Simulation summary

Compound	Symmetry	System	measured	Theory	Remark	Result
Au3 Cu3 Sn2	Amm2	applied [001]–[100] shear of +2.25%	-	DFT-LDA	-	DOS within ~0.2 eV of EF 0.261 states/eV per atom; elastic strain energy 1.128 meV per atom; shear stress τ 1.024 GPa
Al2 C1 N1 Ti4	P-3m1	uniaxial [1-100] strain of -1.5%, laterally clamped	-	DFT (PBEsol)	-	average nearest-neighbour interatomic distance 2.249 Å; minimum first-shell distance around Ti 2.055 Å; longest center-to-vertex distance in the Ti coordination polyhedron 2.078 Å
C1 O8 Si2 Sn1	C2	-	-	SCAN	-	electron band mass 0.66 m_e
FePtSb	P-62m	-	-	DFT (PBEsol)	-	DOS within ~0.2 eV of EF 1.259 states/eV per atom; degree of spin polarisation around EF -62.78 %; largest single-site spin moment (m_max) 2.572 μB
FeCo9	P-6m2	+1.5% uniaxial strain along [1-100]	-	DFT (PBEsol)	-	DOS within ~0.2 eV of EF 0.935 states/eV per atom; degree of spin polarisation around EF -62.59 %; largest single-site spin moment (m_max) 2.456 μB
Al1 Ga2 In1 N6 Y2	P1	P1-type order, 50% pairs of dissimilar atoms	-	PET-MAD-S 1.6+D3(BJ) (machine-learned potential)	-	energy per atom referenced to the P1-ordered phase with 71% unlike pairs -3.879 meV per atom
cubic strontium titanium oxide	-	uniaxial strain ε = +3% along [001]	unstrained SrTiO3 (perovskite, Pm-3m): smallest direct gap = 3.75 eV (ellipsometry)	GW (G0W0@PBE)	-	computed Eg (direct) 3.513 eV
Co1 H3 Pb1	Cmcm	-	-	r2SCAN+rVV10	doubtful	largest single-site spin moment (m_max) 1.018 μB
α-zinc phosphide	-	(001) in-plane biaxial strain of -1%	unstrained Zn3P2 (P42/nmc): volume = 18.59 Å³/atom (diffraction)	PET-OMat-S+D3(BJ) (machine-learned potential)	-	volume per atom 18 Å³ per atom
Ca1 O6 Sr1 Ti1 Zr1	P-42c	uniaxial strain ε = -1% along [001]	-	HSE06 hybrid DFT	-	computed Eg (direct) 4.461 eV
MgZnO2	C2/m	-1% uniaxial strain along [001]	-	rigid-ion Morse (force field)	-	volume per atom 9 Å³ per atom
Mo1 N2 V1	P-6m2	-	-	MACE-MPA-0 (machine-learned potential)	-	ΔEf -0.6 eV/atom
PZT 50/50	P4mm	uniaxial strain ε = -1% along [110]	-	revPBE	-	computed bandgap 1.6 eV
Zr2Ti2NbN5	C2/m	-1% biaxial strain in the (001) plane	-	DFT (PBEsol)	-	volume per atom 10 Å³ per atom
delafossite CrCuO2	-	at p = 10 GPa	-	vdW-DF-cx	-	net magnetization 0.8 μB/atom
silver aluminum oxide	P63/mmc	-	AgAlO2 (β, cristobalite type): band gap = 2.95 eV	HSEsol	-	computed bandgap 2.9 eV
Cr1 Ni1 O6 Sr3	R-3c	-	-	r2SCAN meta-GGA	-	largest single-site spin moment (m_max) 1.990 μB
In6AlN2As5	Cm	-	-	r2SCAN meta-GGA	-	ΔEf -0.2 eV/atom
AlB2-type HfB2	P6/mmm	+3% uniaxial strain along [0001], other dimensions held	-	WC	-	DOS within ~0.2 eV of EF 0.094 states/eV per atom
Cl6 Mg2 Zn1	C2/m	(001) in-plane biaxial strain of -1%	-	DFT-LDA	-	computed Eg (direct) 4.680 eV
Ni1 W2	Fm-3m	-	-	DFT (PBEsol)	-	volume per atom 16 Å³ per atom
Ge1 Pd3 Pt1 Si3	Pm	-	-	DFT (PBE)	-	volume per atom 16 Å³ per atom
vacancy-ordered double perovskite cesium hexachlorogermanate	-	-	-	DFT (PBEsol)	-	computed Eg (direct) 2.127 eV
Co1 Cu1 Mg14 O16	P4/mmm	(001) in-plane biaxial strain of -3%	-	PET-OMat-S (machine-learned potential)	-	elastic strain energy 16.32 meV per atom; average in-plane stress (tensile positive) -9.575 GPa
O4 Si1 W1	F-43m	at p = 1.5 GPa	-	DFT (PBEsol)	-	DOS within ~0.2 eV of EF 0.808 states/eV per atom
Os1 Zr1	Pm-3m	-	-	DFT (PBEsol)	-	bulk modulus B 229 GPa
Y3Si6N11	P4bm	-	-	DFT (PBE)	doubtful	electron band mass 1.04 m_e
B2 ruthenium monosilicide	-	-	-	PW91	doubtful	DOS within ~0.2 eV of EF 0.117 states/eV per atom
SnHfGe2	R3m	-	-	DFT (PBEsol)	-	theoretical density 8.199 g/cm3; average nearest-neighbour interatomic distance 2.640 Å; cell length a 3.814 Å; c-axis length 42.67 Å; average Hf-site bond length (4 nearest neighbors) 2.711 Å
diarsenic trisulfide	-	two-dimensional crystal, uniaxially strained in-plane by +2%, normal to a shortest lattice vector, remaining dimensions unchanged	-	HSE06@PBE	-	computed bandgap 3.2 eV
Si5 Sn1	P3m1	-	-	r2SCAN meta-GGA	-	bulk modulus B 83 GPa
Li2 Mn1 N2	P-3m1	-	-	DFT (PBEsol)	-	net magnetization 0.6 μB/atom